1. HfZrCl₈ (P2, monoclinic), under biaxial strain of +1.5% in the (001) plane: r2SCAN+D3(BJ) energy relative to the unstrained structure 0.863 meV per atom, avg. in-plane stress (+ = tension) 0.519 GPa
2. WMoSe₄, 2D sheet: HSEsol calculated band-gap energy 2.0 eV
3. CdHgSTe (R3m, rhombohedral): r2SCAN meta-GGA V/N 30 Å³ per atom
4. GaAl₂As₃ (P3m1, trigonal), under biaxial strain of +2.4% in the (0001) plane: GW (G0W0@PBE) calculated smallest valence-to-conduction band gap at the same k-point 1.261 eV
5. Ba2CaMoO6 (Fm-3m), +1.5% biaxial strain in the (001) plane: DFT (PBE) (remark: doubtful) harmonic mean of the directional hole effective masses 1.892 m_e
6. In₆P₄AsSb (Cm, monoclinic): SevenNet-0 (machine-learned potential) formation enthalpy -0.2 eV atom⁻¹
7. ZrTiO₄ (zirconium titanate) (I4̄m2, tetragonal), under biaxial strain of -1% in the (001) plane: DFT-LDA calculated smallest valence-to-conduction band gap at the same k-point 2.586 eV; vs observed: unstrained ZrTiO4 (alloy, Pbcn): band gap = 3.65 eV (diffuse reflectance at room temperature)
8. ScNbO₄ (scandium niobate) (P4̄m2, tetragonal): DFT (PBE) V/N 11 Å³ per atom
9. CdZn₃O₄ (Cm, monoclinic): rSCAN (remark: doubtful: it includes the strain energy of another functional's geometry) formation enthalpy -1.5 eV atom⁻¹
10. Sr₃Sc₃In₂C₂ (P4̄m2, tetragonal): r2SCAN meta-GGA formation enthalpy -0.2 eV atom⁻¹
11. HfZrSi₂O₈ (P4̄m2, tetragonal): DFT (PBE) V/N 10 Å³ per atom
12. ScTi₆W (P6̄m2, hexagonal): DFT (PBEsol) V/N 17 Å³ per atom
13. RhCo₁₁ (Pmm2, orthorhombic), at a pressure of 20 GPa: DFT-LDA calculated band-gap energy 0.0 eV
14. NaLiGa₂Se₄ (C222₁, orthorhombic), uniaxial strain ε = +1.5% along [010]: r2SCAN+D3(BJ)-ATM harmonic mean of the directional hole effective masses 0.769 m_e
15. SnGe4SeTe4 (Cm): HSE06 hybrid DFT calculated band-gap energy 0.7 eV
16. GaVC₂ (R3m, rhombohedral), fixed AlVC₂ cell: DFT (PBEsol) (remark: doubtful: the result may have an error that comes from the set-up or the analysis) average electron effective mass 0.61 m_e